DFT results

FeRuSb in F-43m by r2SCAN+rVV10 → theoretical band gap 0.0 eV
KNbSe2 in P63/mmc by HSEsol → theoretical band gap 1.2 eV
Rb2(N3)Br in P4/mbm by HSE06 hybrid DFT → theoretical band gap 5.2 eV
silver telluride (Ag2Te) in Pn-3m, treated as non-magnetic by r2SCAN+rVV10 → theoretical band gap 2.3 eV [lab value: Ag2Te (P21/c): band gap = 0.06 eV]
gamma-selenium dioxide by HSE06 hybrid DFT → theoretical band gap 5.1 eV
ScSI in Pmmn by HSE06+D3 → theoretical band gap 2.5 eV
Na2SiSe3 in C2/m by r2SCAN meta-GGA → theoretical band gap 3.0 eV
NaSiBO4 in I-4 by an optimally tuned hybrid → theoretical band gap 10.0 eV
AlSbBr6 in Cm by DD-RSH-CAM with spin-orbit coupling → theoretical band gap 4.1 eV
NbTe2Br6 in P-1 by r2SCAN meta-GGA → theoretical band gap 1.1 eV
ThPb in P312 by r2SCAN meta-GGA → theoretical band gap 0.0 eV
sodium hexafluorophosphate (NaPF6) in Fm-3m by PBE0 → theoretical band gap 10.5 eV
Ag6Al2Ge2O9 in P1 by an optimally tuned hybrid with spin-orbit coupling → theoretical band gap 2.1 eV
AgMnF3 in R-3c by r2SCAN meta-GGA → theoretical band gap 0.9 eV
SrCdO2 in I41/amd by HSE06 hybrid DFT → theoretical band gap 2.7 eV
CdIrTe2Cl in Pca21 by r2SCAN+rVV10 → theoretical band gap 0.7 eV
KNaSO4 in Cc by r2SCAN meta-GGA → theoretical band gap 5.8 eV
Tl2CdO2 in R-3m by HSE06 hybrid DFT → theoretical band gap 1.1 eV
Be3Sc2F12 in P213 by PBE0 → theoretical band gap 10.2 eV
Ba3Al2P4 in C2/c by HSE06 hybrid DFT → theoretical band gap 1.8 eV
pyrochlore cadmium osmate by HSE06 hybrid DFT → theoretical band gap 1.6 eV [lab value: band gap = 0.08 eV (pyrochlore, resistivity)]
NaAg4P2 in Cmmm by r2SCAN+rVV10 → theoretical band gap 0.0 eV
CsPaSe3 in P63/mmc by r2SCAN+rVV10 → theoretical band gap 0.9 eV
Rb2Mg2BiSb in P4mm by HSE06 hybrid DFT → theoretical band gap 1.4 eV
LaRh3 in R-3m by r2SCAN meta-GGA → theoretical band gap 0.0 eV [lab value: LaRh3 (CeNi3 type, P63/mmc): band gap = 0 eV (a metal, no gap)]
CsSrBr2Cl in Cmcm by r2SCAN+rVV10 → theoretical band gap 5.2 eV
a-type potassium copper fluoride in I4/mcm by HSE06 hybrid DFT → theoretical band gap 4.6 eV
YBS3 in P21/c by HSE06 hybrid DFT → theoretical band gap 2.9 eV
Na5NpO6 in C2/m by r2SCAN meta-GGA → theoretical band gap 1.5 eV
ZrPtP in P-6m2 by r2SCAN meta-GGA → theoretical band gap 0.0 eV
AgScSe2 in P212121 by r2SCAN+rVV10 → theoretical band gap 1.0 eV
NaSbSe2 in P-1, start: r²SCAN by GW (G₀W₀@r2SCAN) → theoretical band gap 1.6 eV [lab value: NaSbSe2 (Fm-3m): band gap = 1.3 eV (298 K, approximate)]